We ran WC on Bi1 F6 K1 (space group P42/mcm) and found that its theoretical band gap is 2.36 eV.

When monoclinic InSe is calculated with GW (G₀W₀@PBE), the theoretical band gap is 1.05 eV. Experiment gives InSe (layered bulk crystal, polytype not specified, R3m) a band gap of 1.35 eV (optical transmission).

When O4 Pt1 Rh1 (space group Cmmm) (uniaxially strained by +0.75% along [010]) is calculated with LDA, the theoretical band gap is 0.00 eV.

When BeSiAs2 (space group R3m) is calculated with PBE (remark: doubtful: the gap is so narrow that the bands may be crossed or inverted), the theoretical band gap is 0.04 eV.

We ran GW (G₀W₀@PBE) on ordered WS0.25Se1.75 (space group Pm) (under +3.6% shear between [010] and [001]) and found that its theoretical band gap is 1.14 eV.

We ran LDA (VWN) on Br2 Hg1 (space group P42/nmc) (-1% isotropic strain within the (001) plane) and found that its theoretical band gap is 1.12 eV. In experiments on unstrained Br2 Hg1 (Cmc21), the band gap is 3.5 eV (end member of Hg(Br,I)2 series).

We ran GW (G₀W₀@PBE) on MoAsF (space group R3m) (+2.25% uniaxial strain along [1-100]) and found that its theoretical band gap is 1.46 eV.

When Al1 La2 O6 Sc1 (space group P4/mmm) (at 4 GPa) is calculated with PBEsol, the theoretical band gap is 2.95 eV.

We ran HSE06@PBE on a 2D sheet of Bi2 Se3 and found that its theoretical band gap is 1.42 eV.

When Hf1 Mg1 O7 Si2 (space group C2) is calculated with HSE06@PBE, the theoretical band gap is 6.64 eV.

We ran rSCAN on WMoN2 (space group P-6m2) (+1% biaxial strain in the (0001) plane) and found that its theoretical band gap is 0.00 eV.

We ran PBE on As1 Au1 Cu2 S1 Se3 (space group Cm) (uniaxially strained by -3% along [001]) and found that its theoretical band gap is 0.00 eV.

When Ag2AuSn (space group P3m1) is calculated with r²SCAN, the theoretical band gap is 0.00 eV.

We ran GW (G₀W₀@PBE) on anatase-type SnO2 and found that its theoretical band gap is 3.12 eV. In the lab, SnO2 (rutile, P42/mnm) shows a band gap of 3.8 eV (powder, UV-vis-NIR diffuse reflectance).

When kalsilite (KAlSiO4) (space group P63) is calculated with HSE06@PBE, the theoretical band gap is 6.33 eV.

When As1 Ca1 Cd1 I1 (space group Pmm2) (ε = +3% along [001], all other strain components zero) is calculated with HSE06@PBE, the theoretical band gap is 1.67 eV.

We ran PBEsol0 on O6 Pb2 Sc1 Ta1 (space group Amm2) (uniaxially strained by +1% along [001]) and found that its theoretical band gap is 4.48 eV.

When CrTiZrN3 (space group Imm2) (-2% biaxial strain in the (001) plane) is calculated with PBE, the theoretical band gap is 0.00 eV.

We ran GW (G₀W₀@PBE) on alpha-MgH2 (space group P42/mnm) and found that its theoretical band gap is 5.66 eV.

When ordered AlSe0.5S0.5 (space group P-6m2) is calculated with HSE06, the theoretical band gap is 1.93 eV.

We ran LDA on Pb2ZrTiO6 (space group P4/mmm) and found that its theoretical band gap is 1.66 eV.

We ran PBEsol on a 2D sheet of Ge1 Sb2 Te4 and found that its theoretical band gap is 0.35 eV.

We ran PBE on lead-tin yellow type I (Pb2SnO4) (space group P42/mbc) (+1.2% isotropic strain within the (100) plane) and found that its theoretical band gap is 2.04 eV.

We ran GW (G₀W₀@PBE) on O3-NaCoO2 (space group R-3m) (at 15 GPa) and found that its theoretical band gap is 2.06 eV.